Computed values

compound	symmetry	case	measured	method	computed E_gap [eV]
TaSb2	P4/nmm	on the lattice of HfSb2	unstrained TaSb2 (C2/m): band gap = 0 eV (a metal, no gap)	r2SCAN meta-GGA	0.00
Cd2MgS2Se	Imm2, no. 44	P = 2 GPa	-	HSE06 hybrid DFT	2.50
V2Mo	I41/amd, no. 141	-	-	HSE06 hybrid DFT	0.00
ZrBaN2	P4/nmm, no. 129	-	band gap = 1.97 eV (polycrystal, optical absorption edge)	rSCAN	1.46
ZnPt2Sc3	P4/mmm, no. 123	-	-	optB88-vdW	0.00
zirconium orthogermanate	I41/amd, no. 141	-	-	HSE06 hybrid DFT	6.28
Al4CO4	Cmc21	+0.75% uniaxial strain along [001]	-	TPSS	4.03
TaLi7O6	R3, no. 146	ε_[0001] = -2.4%, uniaxial	-	QSGW	8.13